Os (P63/mmc): theory against experiment

Melting point. Calculations give 3084 K with r2SCAN and 3286 K with PBEsol. Measurements give 3306 K (hcp), 3318 K (hexagonal) and 3050 °C, or 3323 K (cph).

C12. Calculations give 254 GPa with LDA, 259 GPa with SCAN, 242 GPa with r2SCAN, 248 GPa with HSE06, 243 GPa with PBE0, 232 GPa with optB86b-vdW, 248 GPa with revTPSS, 237 GPa with revPBE+D3, 233 GPa with PBE+D3, 251.6 GPa with PBEsol, 220.7 GPa with PET-OMat-S (machine-learned potential), 231.4 GPa with PBE, 176 GPa with vdW-DF2 and 247 GPa with r2SCAN+rVV10. In the lab it is 229.9 GPa (single crystal, 300 K).

Young's modulus. Calculations give 658 GPa with optB86b-vdW, 691 GPa with r2SCAN, 626 GPa with RPBE, 682 GPa with OFR2, 716 GPa with LDA, 661 GPa with LAK, 749 GPa with HSE06, 645 GPa with PBE, 694.9 GPa with PBEsol, 632 GPa with revPBE, 714 GPa with revTPSS, 706 GPa with revPBE+D3, 762 GPa with PBE0 and 722.3 GPa with MACE-MPA-0 (machine-learned potential). Experiment gives 675.2 GPa (single crystal, Hill average of measured single-crystal constants).

Thermal expansion at 300 K. Calculations give 4.717 10⁻⁶/K with PBEsol, 3.755 10⁻⁶/K with PET-OMAD-S (machine-learned potential), 5.122 10⁻⁶/K with PBE and 4.819 10⁻⁶/K with r2SCAN. Measurements give 4.6 10⁻⁶/K (293 to 313 K) and 5 10⁻⁶/K (hexagonal, 298 K).

C66. Calculations give 306 GPa with PBE0, 284 GPa with MS2, 276 GPa with PBEsol, 262 GPa with rev-vdW-DF2, 273 GPa with r2SCAN, 207 GPa with vdW-DF2, 249 GPa with RPBE, 295 GPa with HSE06, 283 GPa with LDA, 251 GPa with revPBE, 256 GPa with PBE, 281 GPa with r2SCAN+rVV10, 319 GPa with r2SCAN0 and 283 GPa with revTPSS. Experiment gives 268 GPa (single crystal).